rock-salt NaF | DFT-PBEsol | average volume per atom: 12.4 Å³/atom [experiment: volume = 12.44 Å³/atom (303 K, diffraction)]
ZrTaB2 [P4/mmm] | DFT-PBE | average volume per atom: 13.2 Å³/atom
rutile RhO₂, at the lattice parameters of IrO₂ | vdW-DF-C09 | electronic density of states near the Fermi level (within about 0.2 eV): 0.637 states/eV per atom
cubic Sc₄Sb₃P [Pm3̄m] | DFT-PBEsol | G_VRH: 43.29 GPa | isotropic Young's modulus in the Voigt–Reuss–Hill (VRH) scheme: 109.6 GPa | Γ-point frequency of the computational cell's topmost phonon branch: 256.3 cm^-1 | enthalpy of mixing ΔH_mix from the Fm3̄m end members ScSb and ScP: 90.81 meV/atom | ν_VRH: 0.266 | longitudinal sound speed in the polycrystalline material: 5.103 km s⁻¹
c-BAs, ε_biax = -1.2% in the (111) plane | DFT-r2SCAN | harmonic average of the effective mass of holes over crystal directions: 0.221 m0 | ΔE vs. the undeformed cell: 4.940 meV/atom | average in-plane stress (σ_xx + σ_yy)/2 (tensile > 0): -4.836 GPa
hexagonal PdSb [P6₃/mmc], at the lattice parameters of NiSb | DFT-PBEsol | electronic density of states near the Fermi level (within about 0.2 eV): 0.356 states/eV per atom | ⟨v_F⟩: 8.367 10⁵ m/s
B2 MgAg [Pm3̄m] | DFT (LDA) (remark: without LO-TO splitting) | highest Γ-point phonon frequency: 217 cm^-1
rock-salt LiF, ε_biax = -0.5% in the (111) plane | GW (G0W0 from PBE) | calculated smallest valence-to-conduction band gap at the same k-point: 13.62 eV [experiment: unstrained LiF (Fm-3m): band gap = 13.7 eV (single crystal, optical absorption)]
trigonal BaAlGeH [P3m1], ε_biax = +2% in the (0001) plane | DFT-PBEsol | unit-cell parameter a: 4.416 angstrom | c-axis lattice parameter: 5.020 angstrom | theoretical density: 4.660 g cm⁻³ | average nearest-neighbor distance: 2.170 angstrom | minimum distance from Ge to its nearest neighbors: 2.583 angstrom | maximum distance from Ge to its first-shell neighbors: 2.583 angstrom [experiment: unstrained BaAlGeH (P3m1): a = 4.345, c = 5.216 Å (300 K, diffraction)]
cubic Mo [Im3̄m], sheared by +3% between the [110] and [001] axes | DFT-r2SCAN | electron-phonon coupling strength λ: 0.421 | electron mean free path at 300 K: 13.20 nm [experiment: unstrained Mo (bcc, Im-3m): electron–phonon coupling constant = 0.41]
MgCu2 [P6/mmm] | WC | bulk modulus B: 95 GPa [experiment: MgCu2 (Fd-3m): bulk modulus = 88.8 GPa (single crystal, 200 K, adiabatic, from single-crystal elastic constants)]
TiNi [Cmcm], on the lattice of ZrNi | PBEsol+SOC | electronic density of states near the Fermi level (within about 0.2 eV): 0.967 states/eV per atom | ⟨v_F⟩: 2.110 10⁵ m/s
trigonal BaGaGeH [P3m1] | MS2 | E_f: -0.54 eV per atom
hexagonal CuAl [P6̄m2] | DFT-PBEsol | electronic density of states near the Fermi level (within about 0.2 eV): 0.246 states/eV per atom | ⟨v_F⟩: 8.245 10⁵ m/s | isotropically averaged Drude plasma energy: 6.199 eV | free-carrier plasma energy in the ab plane: 6.171 eV | unscreened plasma frequency along c: 6.255 eV | mean ρ_0 × λ over crystal directions: 12.94 10⁻¹⁶ Ω m²
hexagonal NbP [P6̄m2] | PET-OMAD-S (machine-learned potential) (remark: without LO-TO splitting) | highest Γ-point phonon frequency: 364 cm^-1 [experiment: NbP (non-centrosymmetric body-centred tetragonal (NbAs type), I41md): highest zone-centre phonon = 389.2 cm⁻¹ (single crystal, 300 K, polarized micro-Raman)]
RbInSe2 [R-3m] | mBJ (remark: doubtful) | CBM effective mass: 0.45 m0
monoclinic GeO₂ [Cc] | DFT-r2SCAN | average nearest-neighbor distance at the 4-coordinate Ge site: 1.745 angstrom
LuNi2Ge2 [I4/mmm] | SCAN | electronic density of states near the Fermi level (within about 0.2 eV): 0.611 states/eV per atom
zinc-blende AlAs, ε_biax = -1.5% in the (001) plane | DFT-PBEsol | theoretical density: 3.764 g cm⁻³ | average nearest-neighbor distance: 2.445 angstrom | minimum distance from Al to its nearest neighbors: 2.445 angstrom | maximum distance from Al to its first-shell neighbors: 2.445 angstrom | out-of-plane strain ε_⊥ for the (001) orientation: 1.478 % [experiment: unstrained AlAs (cubic, F-43m): density = 3.76 g/cm³ (300 K)]
zinc-blende ZnSe [F-43m], at 2 GPa | HSE06@PBE | calculated electronic band gap: 2.53 eV [experiment: ZnSe (cubic, F-43m) at ambient pressure: band gap = 2.6 eV]
trigonal ZrSiC₂ [P3m1], uniaxial [112̄0] strain of +1.2% | DFT-r2SCAN | average transverse strain: -0.352 %
NaCl-type CaTe, under 1.5 GPa pressure | GW (G0W0 from PBE) | calculated electronic band gap: 2.61 eV [experiment: CaTe (Fm-3m) at ambient pressure: optical gap = 4.1 eV]
trigonal Sc₃AlN₄ [P3m1], at the lattice parameters of Ga₃AlN₄ | DFT-PBEsol | calculated electronic band gap: 2.79 eV
tetragonal Mg₂ZnO₃ [I4/mmm] | HSE06@PBE | calculated smallest valence-to-conduction band gap at the same k-point: 5.081 eV